Calculated properties

Cd4Rb2Cs2SbAs3 [No. 107] by r2SCAN => transverse speed of sound in a polycrystal 1.515 km/s, elastic Debye temperature 157.4 K
Au by r2SCAN (remark: doubtful) => transverse speed of sound in a polycrystal 0.991 km/s, elastic Debye temperature 129.2 K; vs lab value: transverse speed of sound = 1.2 km/s (polycrystal, 295 K), Debye temperature = 165 K (compiled low-temperature limit)
TlLa5SeS3 [No. 8] by PET-MAD-S 1.6 (machine-learned potential) => transverse speed of sound in a polycrystal 2.300 km/s, elastic Debye temperature 252.8 K
Mn7As3P [Amm2] by PET-OMat-S (machine-learned potential) => transverse speed of sound in a polycrystal 2.551 km/s, elastic Debye temperature 356.8 K
AuVNb [No. 65] by HSE12 => transverse speed of sound in a polycrystal 2.427 km/s, elastic Debye temperature 322.2 K
SrKBr3 [No. 63] by PBEsol => transverse speed of sound in a polycrystal 1.295 km/s, elastic Debye temperature 133.3 K
Zn2ZrHf5O2 [No. 38] by r2SCAN => transverse speed of sound in a polycrystal 2.775 km/s, elastic Debye temperature 362.3 K
Ta2Nb2N5 [Cm] by PET-MAD-S 1.6 (machine-learned potential) => transverse speed of sound in a polycrystal 3.594 km/s, elastic Debye temperature 532.6 K
PdCu2Ag2 [No. 38] by SevenNet-0 (machine-learned potential) => transverse speed of sound in a polycrystal 1.761 km/s, elastic Debye temperature 240.2 K
CoNbTi2Hf3Sb2 [No. 38] by r2SCAN => transverse speed of sound in a polycrystal 2.761 km/s, elastic Debye temperature 342.6 K
Pt2Ti4Si3Ge [No. 38] by r2SCAN => transverse speed of sound in a polycrystal 3.458 km/s, elastic Debye temperature 464.8 K
RuSnSr2O6 [No. 12] by SevenNet-l3i5 (machine-learned potential) => transverse speed of sound in a polycrystal 2.777 km/s, elastic Debye temperature 393.3 K
Ru2MnSc2Hf [No. 139] by MACE-MPA-0 (machine-learned potential) => transverse speed of sound in a polycrystal 2.669 km/s, elastic Debye temperature 343.6 K
Cd2ZnBeSeTe3 [No. 8] by r2SCAN => transverse speed of sound in a polycrystal 1.907 km/s, elastic Debye temperature 207.8 K
CdSiSbAs [No. 24] by r2SCAN => transverse speed of sound in a polycrystal 2.368 km/s, elastic Debye temperature 261.8 K
Ni6Rh3V2Ta [No. 12] by r2SCAN => transverse speed of sound in a polycrystal 3.360 km/s, elastic Debye temperature 485.3 K